We ran PBEsol on a substitutional Ti impurity at the Sc site in cubic Sc₄Os₇Ge₆ (scandium osmium germanide) (Im3̄m, no. 229) (1 out of 8) and found that its substitutional energy is 0.40 eV.
When the rhombohedral Zn₅SSe₃Te(112̄0) surface (R3m, no. 160) (6.0 Å thick) is calculated with PBEsol+D3(BJ), the E_vac − E_CBM is 3.55 eV.
When tetragonal YNbO₄ (yttrium niobium oxide) (I4₁/amd, no. 141) is calculated with HSE06, the calculated bandgap energy is 5.77 eV. Measurements on YNbO4 (C2/c) find an optical gap of 4.4 eV (at an unstated temperature, from Tauc plots of transmittance, on a single crystal).
When the orthorhombic Ca-Y-Cu-Ga compound CaYCu₂Ga₄(110) surface (Amm2, no. 38) (3.6 Å thick) is calculated with r2SCAN, the mean NN distance is 2.520 Å, the geometric slab thickness excluding atomic radii is 3.276 Å and the minimum distance between any two atoms is 2.377 Å.
When monoclinic Y₃SnTe₂ (yttrium tin telluride) (C2/m, no. 12) is calculated with HSE06, the mean density of states in a window of roughly ±0.4 eV centred on EF is 0.291 states/eV per atom.
When the orthorhombic Ti₂BN(001) surface (Cmcm, no. 63) (7.5 Å thick) is calculated with r2SCAN, the mean NN distance is 1.945 Å, the geometric slab thickness excluding atomic radii is 6.173 Å and the minimum distance between any two atoms is 1.739 Å.
We ran HSE06 on the hexagonal Ti₄InGeN₂(112̄0) surface (P6̄m2, no. 187) (6.0 Å thick) and found that its calculated bandgap energy is 0.00 eV.
When a free-standing 2D crystal of tetragonal Ta₅Te₂ (tantalum telluride) (I4/mmm, no. 139) (thickness of 2 layers) is calculated with HSE06+D3(BJ) (remark: doubtful), the work function is 3.84 eV.